cubic ZrIrP [F-43m, #216] by r²SCAN → electron effective mass 0.19 m_e
orthorhombic SnGe2C [Pmm2, #25] by optPBE-vdW → volume 20.1 Å³/atom
Sn2CdS2Se [P3m1] by PBEsol → shear modulus (Hill average) 25.24 GPa, Young's modulus (Hill average) 67.00 GPa, elastic constant C11 101.0 GPa, elastic constant C12 48.06 GPa, elastic constant C13 50.99 GPa, elastic constant C33 81.82 GPa
La4N2S3 [C2/c] by HSE06 → calculated smallest direct gap 2.674 eV
Pb5SnTe6 [C2/m], +2.25% biaxial strain in the (100) plane by rev-vdW-DF2 → energy relative to the unstrained cell 6.074 meV/atom, mean in-plane stress, positive in tension 1.193 GPa
cubic MgRhNiIn [F-43m, #216] by MACE-MPA-0 (machine-learned potential) → lowest optical phonon at the zone centre (negative if imaginary) 142.4 cm⁻¹
hexagonal Ca3Ag [P-6m2, #187] by PBEsol → volume 34.3 Å³/atom
cubic Li3Tl [Fm-3m, #225] by SOGGA → volume 17.7 Å³/atom [observed: volume 18.55 Å³/atom (diffraction)]
tetragonal AgCuZnSiSe4 [I-4, #82], (100) plane strained biaxially by +1% by HSE12 → lowest optical phonon at the zone centre (negative if imaginary) 52.92 cm⁻¹
Ba2CN2I2 [C2/m] by PBE0 → calculated band gap 5.49 eV
orthorhombic RbKScF5 [Pmmm, #47] by r²SCAN → volume 19.4 Å³/atom
monoclinic Au2AsPSe8 [C2, #5] by r²SCAN+D3(BJ) → formation energy 0.00 eV/atom